We ran r²SCAN on AlGaNAs(112̄0) surface (space group P3m1) (5.4 Å thick layer) and found that its ionization energy is 5.34 eV.
We ran TPSS on cubic Li₃Sb(110) surface (18.5 Å thick layer) and found that its ionization energy is 3.92 eV. Measurements on Li3Sb (α, Na3As type, P63/mmc) find an ionisation energy of 3.9 eV (photoemissive threshold).
When Mo2S3Se (space group C2/m) is calculated with PBE+D3(BJ), the calculated band gap is 0.68 eV. Experimentally, Mo2S3Se (alloy, P63/mmc) has an optical gap of 1.79 eV (1 layer, photoluminescence).
We ran LDA on GaCuS₂ (space group P3m1) (remark: doubtful: it includes the strain energy of another functional's geometry) and found that its energy of formation is -0.59 eV/atom.
When SnGeO₄(100) surface (space group I4̄m2) (7.8 Å thick layer) is calculated with r²SCAN, the surface energy is 0.97 J/m2.
When Pb₂SSe(110) surface (space group P4/mmm) (8.9 Å thick layer) is calculated with HSE03, the ionization energy is 4.43 eV.
When TaScLi₂S₄ (space group P2/m) is calculated with PET-OMAD-S (machine-learned potential), the volume is 16.3 Å³/atom.
We ran PBE+D3(BJ) on a substitutional Sb impurity at the Ti site in SnTiS₄ (space group P3̄m1) (1 out of 4) (remark: doubtful) and found that its net spin moment of the cell is 0.113 μB and its largest spin moment on one atom is 0.021 μB.
When neutral antisite In on the Sc sublattice in InScN₂ (space group R3̄m) (28-atom simulation cell) is calculated with TPSS, the calculated widest gap near the Fermi level is 1.888 eV and the calculated gap between filled and empty levels is 1.888 eV.
We ran PBE+D3 on monoclinic AlGaO₃(100) surface (space group C2/m) (5.8 Å thick layer) and found that its electron affinity is 3.76 eV.
We ran PBEsol on the (10-10) surface of NiAs-type MnSb (space group P63/mmc) (3.5 Å film) (remark: doubtful: it includes the strain energy of another functional's geometry) and found that its surface energy is 0.97 J/m2.
When a substitutional Co impurity at the Ga site in luzonite-type InGa₃P₄ (space group P4̄3m) (1 out of 12) is calculated with PBEsol, the lattice constant a is 5.515 Å, the mean distance from the doped site to its 4 nearest neighbours is 2.196 Å and the change in volume per atom is -1.711 %.